* (100) SrMoNiP₂ surface (I-4m2), 3.9 Å thick: DFT-HSE06 (remark: doubtful) electron affinity χ 3.74 eV
* Cu4Hg2Si2Te5S3 (P1): DFT-r2SCAN ΔE_mix vs. Pmn21 Cu₂HgSiS₄ and Pmn21 Cu₂HgSiTe₄ 33.49 meV atom⁻¹
* K2Na2OBr2 (I4/mmm): DFT-PBEsol volume per atom 27.7 Å3/atom
* Nb2PdS6 (C2/m): HSE06+D3(BJ) calculated bandgap 0.00 eV
* SnPtGe (F-43m): DFT-r2SCAN DOS within ~0.4 eV of EF 0.372 states/eV per atom
* (100) Ca₂LaIr surface (Pnma), 3.8 Å thick: HSEsol DOS within ~0.2 eV of EF 0.524 states/eV per atom
* (110) Nb₃Ir₄Zn surface (P4/mmm), 8.1 Å thick: DFT-HSE06 calculated bandgap 0.00 eV
* (11-20) AgAuAl₂O₄ surface (P-6m2), 5.8 Å thick: HSE12s VBM depth below vacuum 5.12 eV
* TiMo6 (Fmmm), (100) surface, 6.3 Å film: DFT-r2SCAN surface formation energy 3.29 J/m²
* (010) ordered PbSe₀.₅Te₀.₅ surface (C2/m), 11.1 Å thick: DFT-HSE06 calculated smallest valence-to-conduction band gap at the same k-point 0.821 eV [experimental value: bulk PbSe0.5Te0.5 (alloy, Fm-3m): band gap 0.3 eV (300 K, optical gap)]
* HfPt₄S₄Se₆ (Cm), ultrathin sheet, 2L: HSE06+D3(BJ) (remark: doubtful) VBM depth below vacuum 5.84 eV
* MgZr3Pt2PdAl2 (Cm), neutral Mg-on-Pt antisite, 27-atom cell: r2SCAN+SOC DOS within ~0.4 eV of EF 0.502 states/eV per atom
* YCuP (P6₃/mmc), neutral Y interstitial, 24-site supercell: DFT-PBEsol DOS within ~0.4 eV of EF 0.345 states/eV per atom
* Au₁₃Cu₂ (P-1): r2SCAN+SOC (remark: doubtful) DOS within ~0.4 eV of EF 0.261 states/eV per atom
* Ag₂In, (101)-cut slab, ~8 Å slab cut parallel to the {610} planes of the cubic parent structure: DFT-r2SCAN DOS within ~0.2 eV of EF 0.352 states/eV per atom
* HfTiCrIr (I4/mmm): DFT-PBEsol E_f -0.45 eV atom⁻¹